Task: estimate the HSE06 result for SrAl₂S₄ (strontium thioaluminate) (I422, #97) (-1.6% equibiaxial strain in (110)).
Answer: calculated band gap 4.93 eV

Q: What does PBEsol give for CrZnAl2 (I-4m2)?
A: The volume is 13.3 Å³/atom.

Task: estimate the HISS result for VAl₃ (vanadium trialuminide) (Pm3̄m, #221) (12 GPa).
Answer: density of states within about 0.2 eV of the Fermi level 0.365 states/eV per atom and mean Fermi velocity 5.709 10⁵ m/s

Task: estimate the vdW-DF3-opt2 result for Cd4HgTe5 (Imm2) (remark: doubtful: it includes the strain energy of another functional's geometry).
Answer: energy of formation -0.31 eV/atom

Q: What does r²SCAN give for ZnGa₂SiN₄ (I4̄2m, #121)?
A: The volume is 10.8 Å³/atom.

Q: What does MS-PBEl give for Ta2Al3 (C2/m)?
A: The calculated band gap is 0.00 eV.

Q: What does HSE06 give for scheelite calcium tungsten oxide (+1% uniaxial deformation along [001])?
A: The volume is 13.2 Å³/atom.
Measurements on unstrained CaWO4 (I41/a) find a volume of 13.02 Å³/atom (298 K, diffraction).

Task: estimate the r²SCAN result for AgAlSe₂ (silver aluminum diselenide) (P3m1, #156) (remark: without LO-TO splitting).
Answer: top optical phonon 362 cm-1

Task: estimate the MACE-MPA-0+D3(BJ) (machine-learned potential) result for rhombohedral antimony tritelluride (+1.6% axial strain along [11̄00] at fixed cross-section).
Answer: energy relative to the unstrained cell 1.665 meV/atom and uniaxial stress, positive in tension 1.045 GPa

Q: What does LDA give for Ti₆HfAl (P6̄m2, #187)?
A: The volume is 16.6 Å³/atom.

Task: estimate the PET-OMat-S (machine-learned potential) result for Te (tellurium) (P3₁21, #152) (-0.5% uniaxial deformation along [0001]).
Answer: volume 35.2 Å³/atom
Measurements on unstrained Te (P3221) find a volume of 33.77 Å³/atom (diffraction).

Task: estimate the PBEsol result for ZrMnPt (P4/nmm) (remark: not the ground state).
Answer: net moment 1.26 μB/atom

Q: What does MACE-MPA-0 (machine-learned potential) give for Be4Se3O (P-43m)?
A: The energy of formation is -1.08 eV/atom.

Task: estimate the MS1 result for LaCoIn₅ (P4/mmm, #123).
Answer: density of states within about 0.2 eV of the Fermi level 0.383 states/eV per atom

Task: estimate the HSE06 result for CrB₄ (chromium tetraboride) (Immm, #71).
Answer: volume 7.2 Å³/atom
In experiments on it, the volume is 7.45 Å³/atom (diffraction).

Task: estimate the PET-OMat-S (machine-learned potential) result for Ti₂W₂C₃ (I4/mmm, #139) (remark: without LO-TO splitting).
Answer: top optical phonon 811 cm-1

Task: estimate the SCAN+rVV10 result for LaSi₂NbO₈ (I4̄, #82) (remark: doubtful: it includes the strain energy of another functional's geometry).
Answer: energy of formation -3.15 eV/atom

Q: What does r2SCAN+D3(BJ) give for RbKHgTe (F4̄3m, #216)?
A: The volume is 36.7 Å³/atom.

Q: What does PBEsol give for Ta2Nb2AsN3 (Pmm2) (+1.6% biaxial strain in the (001) plane, other dimensions held)?
A: The energy relative to the unstrained cell is 12.98 meV/atom and the mean in-plane stress, positive in tension is 10.33 GPa.

Q: What does PBEsol give for La₂Cu₂GeGa (P6̄m2, #187)?
A: The elastic constant C33 is 80.82 GPa, the elastic constant C44 is 31.42 GPa, the Drude plasma energy (mean over directions) is 3.151 eV, the Drude plasma energy (in the basal plane) is 3.558 eV, the Drude plasma energy (along c) is 2.115 eV and the resistivity times mean free path, ρλ (mean over directions) is 16.49 10⁻¹⁶ Ω m².

Task: estimate the PBEsol result for HgZn₃S₂Te₂ (R3m, #160).
Answer: elastic constant C44 17.57 GPa, Poisson's ratio (Hill average) 0.334, longitudinal speed of sound in a polycrystal 3.720 km/s, transverse speed of sound in a polycrystal 1.859 km/s and elastic Debye temperature 212.8 K

Q: What does AM05 give for LaAuZn₂Ge (I4mm, #107)?
A: The energy of formation is -0.59 eV/atom.

Q: What does PBEsol give for YCuSnSeS₂ (Cc, #9)?
A: The volume is 21.2 Å³/atom.

Task: estimate the HSE06+D3 result for trigonal elemental selenium.
Answer: volume 29.5 Å³/atom
Experimentally, Se (P3121) has a volume of 26.10 Å³/atom (diffraction).